Simulation summary

At the r2SCAN level, the (112̄0) surface of SbTiO₃ [R3m, rhombohedral] (5.6 Å thin film) shows an EA of 3.42 eV.

According to PBE, the (100) surface of tetragonal rutile tin dioxide (9.7 Å thin film) has an EA of 6.57 eV. In experiments on SnO2 (P42/mnm), the electron affinity is 5 eV.

According to r2SCAN, the (001) surface of scheelite-type silver perrhenate (5.8 Å thin film) has a specific surface energy of 0.27 J/m².

At the rVV10 level, hexagonal GST-147 [P3̄m1, trigonal] shows a lattice constant a of 4.378 Å and a c of 23.95 Å. Experiment gives it a = 4.21, c = 23.65 Å (hexagonal).

At the LDA level, a neutral N vacancy (V_N) (next to 3 Si) in Ge₃Si₃N₈ [P6̄, hexagonal] (28 atoms/cell) (remark: doubtful) shows a total magnetic moment per cell of 0.407 Bohr magnetons and a highest spin moment of any atom of 0.019 Bohr magnetons.

According to PBE0@PBE, a two-dimensional (2D) nanosheet of α-lead(II) oxide (number of layers: 3) has a computed direct gap E_g,dir of 3.718 eV. Measurements on bulk PbO (P4/nmm) find a smallest direct gap of 2.84 eV (300 K, optical absorption).

According to SevenNet-l3i5 (machine-learned potential), Si on the In site (Si_In) in InGaAlAs₃ [P3m1, trigonal] (substituted fraction x = 1/4) has a substitutional energy of 0.38 eV.

According to PBE, the (101) surface of tetragonal Ba122 [I4/mmm, tetragonal] (3.8 Å thin film) (remark: doubtful) has an electron work function of 4.23 eV. As measured, BaFe2As2 (122-type iron arsenide, I4/mmm) has a work function of 1.8 eV ((001) face, photoemission spectroscopy).

According to PBE, tungsten disulfide [P6₃/mmc, hexagonal] has a computed E_gap of 0.91 eV. Measurements on WS2 (P63/mmc) find a band gap of 1.35 eV (indirect, bulk).

According to PBE, the (010) surface of NbMo₅ [Cmmm, orthorhombic] (4.5 Å thin film) has a density of states within about 0.2 eV of the Fermi energy of 1.039 states/eV per atom.

According to LAK, a neutral B vacancy in Ga2AlBN4 [Pm] (32-atom cell) has a total magnetic moment per cell of 3 Bohr magnetons and a highest spin moment of any atom of 0.545 Bohr magnetons.

At the BLYP level, TiTa3C4 [Pmmm] shows a density of states within about 0.4 eV of the Fermi energy of 0.314 states/eV per atom.

According to LDA, the (100) surface of RuIrO₄ [P4̄2₁m, tetragonal] (6.7 Å thin film) has a specific surface energy of 2.56 J/m².

According to MACE-MPA-0 (machine-learned potential), a neutral Se vacancy (V_Se) in Cd₃SeTe₂ [I4̄m2, tetragonal] (30-atom host supercell, chemical potentials taken from the elemental phases) has a ΔE_f of 2.66 eV.

According to PBEsol, the (110) surface of Ag2CoSn [F-43m] (9.0 Å film) has a magnetic moment of 0.25 Bohr magnetons per atom.

According to LDA, a neutral Si vacancy (Vac_Si) (next to 5 Si, 2 Ti and 3 V) in TiVSi₄ [P2/c, monoclinic] (24-atom host supercell, chemical potentials taken from the elemental phases) has a ΔE_f of 2.35 eV.

According to PBE, CSi₇ [P4̄m2, tetragonal] has a density of states within about 0.4 eV of the Fermi energy of 0.061 states/eV per atom.

At the LDA level, a sheet of C2AsPTe shows an electron work function of 4.97 eV.

According to PBEsol, the (101) surface of CoNiSi4 [P4/mmm] (9.2 Å film) has a nearest-neighbor distance averaged over all atoms of 2.287 Å, a distance between the top and bottom atomic planes of the slab of 7.619 Å and a minimum interatomic distance of 2.260 Å.

According to LAK, a neutral Ag-on-In antisite defect (Ag_In) in L12 Ag₃In [Pm3̄m, cubic] (32 atoms/cell) (remark: doubtful: the k-mesh, or the interpolation on it, may be too coarse) has a density of states within about 0.4 eV of the Fermi energy of 0.263 states/eV per atom.

According to PBE+D3(BJ), Ga₄Te₂SeS [P3m1, trigonal] has a computed max. energy gap near E_F of 0.279 eV and a computed energy gap between occupied and unoccupied states of 0.279 eV.

According to HSE06@PBE, a thin (001)-oriented layer of zirconia (thickness ≈ 8 Å, Ge substituted for the outermost Zr) has a computed direct gap E_g,dir of 4.412 eV.

At the PBE level, TaMoC₂ [P6̄m2, hexagonal] shows a density of states within about 0.4 eV of the Fermi energy of 0.505 states/eV per atom, a Voigt–Reuss–Hill shear modulus of 181.9 GPa, an isotropic Young's modulus in the Voigt–Reuss–Hill (VRH) scheme of 458.3 GPa, a second-order elastic constant C11 of 540.7 GPa, a second-order elastic constant C12 of 208.4 GPa and a second-order elastic constant C13 of 148.8 GPa.

According to LDA, dinickel silicide [P6̄2m, hexagonal] (remark: doubtful: it includes the strain energy of another functional's geometry) has a ΔH_f of -0.62 eV atom⁻¹. Experiment gives Ni2Si (orthorhombic, Pnma) a formation enthalpy of -34.1 kcal/mol (298 K).